First-principles data

crystal & symmetry & case & theory & remark & maximum zone-center phonon frequency (no LO-TO splitting) [cm⁻¹] & experimental value \\
\hline
MgSnC2N4 & R-3m & - & DFT-PBEsol & without LO-TO splitting & 2188 & - \\
BaMgCu$_{5}$P$_{2}$ & P4/mmm, no. 123 & - & MACE-MPA-0 (machine-learned potential) & without LO-TO splitting & 305 & - \\
beta-InSe & P63/mmc & +2% uniaxial strain along [0001] & optPBE-vdW & without LO-TO splitting & 213 & unstrained InSe (P63/mmc): highest zone-centre phonon 226.7 cm⁻¹ (single crystal, Raman) \\
Rh$_{2}$CoGe & I4/mmm, no. 139 & - & PET-OMat-S (machine-learned potential) & without LO-TO splitting & 225 & - \\
Dy4SnSiS2 & I-4m2 & - & SevenNet-0 (machine-learned potential) & without LO-TO splitting & 269 & - \\
ZrCo$_{5}$ & P6/mmm, no. 191 & - & MACE-MPA-0 (machine-learned potential) & without LO-TO splitting & 302 & - \\
W$_{2}$RuCo & P4/mmm, no. 123 & - & PET-OMat-S (machine-learned potential) & without LO-TO splitting & 231 & - \\
chromium disulfide & - & 2D slab & PET-OMat-S (machine-learned potential) & not the ground state; without LO-TO splitting & 333 & - \\
BeMnSe$_{2}$ & I$\bar{4}$2d, no. 122 & - & SevenNet-0 (machine-learned potential) & without LO-TO splitting & 507 & - \\
Ag3Co3Al & R3m & - & SevenNet-l3i5 (machine-learned potential) & without LO-TO splitting & 352 & - \\
Nb6MnAl & Pm-3 & - & DFT-PBEsol & without LO-TO splitting & 319 & - \\
HfFe4Ag & F-43m & - & DFT-PBEsol & without LO-TO splitting & 322 & - \\
Ba$_{2}$Cu$_{6}$In & P$\bar{3}$m1, no. 164 & - & PET-OMat-S (machine-learned potential) & without LO-TO splitting & 157 & - \\
Ag$_{2}$MnSeO$_{6}$ & R3, no. 146 & - & SevenNet-0+D3(BJ) (machine-learned potential) & without LO-TO splitting & 642 & - \\
rock-salt tantalum carbide & - & - & DFT-PBEsol & without LO-TO splitting & 561 & - \\
NbVRu$_{3}$Si$_{2}$ & R3m, no. 160 & - & PET-OMAD-S (machine-learned potential) & without LO-TO splitting & 339 & - \\